Simulation summary

Calculations on the (21-30) surface of LaPd2Hg3 (P6/mmm) with r²SCAN yield a γ_surf of 0.63 J/m².
With r²SCAN, we obtain for SrCuAl₃ (I4mm) a shear modulus G of 46 GPa and a modulus of elasticity of 112 GPa.
Calculations on Zr₃N₂ (R3̄c) with r²SCAN yield a formation enthalpy of -1.58 eV atom⁻¹.
With TASK, we obtain for MgP₂ (Pna2₁) a calculated min. direct gap minus Eg (TASK mGGA) of 0.19 eV.
With r2SCAN+rVV10, we obtain for the (311) face of TiSeS (F4̄3m) a γ_surf of 0.73 J/m².
Calculations on Cu₂AsO₄ (P1̄) with r2SCAN+U yield a bulk elastic modulus of 78 GPa.
With r2SCANh, we obtain for magnesium tungstate (C2/m) a cell volume per atom of 13.4 A^3/atom. When MgWO4 (P2/c) is measured, the volume is 10.98 Å³/atom (diffraction).
With r2SCAN+U, we obtain for the (110) face of Cu₂Si₂O₅ (I4/mmm) (remark: may be polar) a γ_surf of 1.19 J/m².
With r2SCAN+U, we obtain for Li₆NiV₂O₆F₃ (P3̄1m) a total magnetic moment per atom of 0.06 μ_B/atom.
Calculations on HfTe₂O₆ (P2₁/c) (temperature: 300) with Boltzmann equation in PET-MAD, on a structure that the potential relaxed and DFT didn't yield a MLIP-BTE fraction of phonon thermal conductivity arising from intermode tunneling at 300 K of 24.00 %, a τ_4ph⁻¹/τ_tot⁻¹ for heat-carrying phonons at T = 300 K (machine-learned potential, Boltzmann equation) of 19.0 %, a MLIP-BTE mean free path Λ50 at 50% thermal conductivity accumulation at 300 K of 5.5 nm, a 300 K lattice thermal conductivity (LTC) along a from the Peierls–Boltzmann equation using a machine-learned potential of 1.30 W/m-K, a MLIP-based phonon thermal conductivity in the b direction at 300 K from Boltzmann transport theory of 1.32 W/m-K and a MLIP-based BTE lattice thermal conductivity along c at 300 K of 0.89 W/m-K.
With r2SCAN+rVV10, we obtain for the (10-14) surface of BiInS2 (R-3m) (remark: perhaps lowered by a distortion) a γ_surf of 0.25 J/m².
With r2SCAN+D4, we obtain for xenon difluoride (I4/mmm) a calculated energy gap of 3.17 eV.
With a fit to the RPA's screening (on r2SCAN's bands), we obtain for tetragonal gamma-lithium aluminate a range-separation parameter μ of 1.36 Å⁻¹.
With strained cells' stresses (r2SCAN+rVV10), we obtain for Sn₂TeSe (P2₁/c) (temperature: 600, bands: hse06, carriers: electrons, doping: 19) a longitudinal modulus used as AMSET input of 49 GPa.
Calculations on Hf5O2S8 (C2/m) with r2SCAN+rVV10 yield a cell volume per atom of 20.5 A^3/atom.
Calculations on the (101̄0) face of Tm₅Pb₃Ge (P6₃/mcm) with GGA-PBEsol yield an E_vac − EF of 4.32 eV.
Calculations on Mg6GeSe2S6 (Fm-3m) with HSE yield a formation enthalpy of -1.25 eV atom⁻¹.
Calculations on the (211) face of CdIn (P4/mmm) with r2SCAN+rVV10 yield an E_vac − EF of 4.13 eV.
Calculations on Mg₂Sc₄Zr₃N₉ (Immm) with r²SCAN yield a calculated energy gap of 0.00 eV.
Calculations on ZnO (P63mc) (temperature: 300, grain: 20) with Boltzmann equation in PET-OMat, on a structure that the potential relaxed and DFT didn't yield a MLIP-BTE fraction of phonon thermal conductivity arising from intermode tunneling at 300 K of 0.25 %, a τ_4ph⁻¹/τ_tot⁻¹ for heat-carrying phonons at T = 300 K (machine-learned potential, Boltzmann equation) of 14.9 %, a MLIP-BTE mean free path Λ50 at 50% thermal conductivity accumulation at 300 K of 167.0 nm, a 300 K lattice thermal conductivity (LTC) along a from the Peierls–Boltzmann equation using a machine-learned potential of 45.62 W/m-K, a MLIP-based phonon thermal conductivity in the b direction at 300 K from Boltzmann transport theory of 45.62 W/m-K and a MLIP-based BTE lattice thermal conductivity along c at 300 K of 41.87 W/m-K. As measured, ZnO (wurtzite, P63mc) has a thermal conductivity of 60 W/(m K) (in the basal plane) and a thermal conductivity of 69 W/(m K) (along c).
With r²SCAN, we obtain for the (101) face of FeNi₂ (Immm) an E_vac − EF of 4.98 eV.
Calculations on Mg₃CdPo₄ (I4̄2m) with r2SCAN+rVV10 yield a cell volume per atom of 36.7 A^3/atom.
Calculations on the (114) face of Ta₂W₃Si₁₀ (I4/mmm) with r2SCAN+rVV10 yield a γ_surf of 2.84 J/m².
Calculations on Sc₄SeS₃ (Cmmm) with r²SCAN yield a formation enthalpy of -2.04 eV atom⁻¹.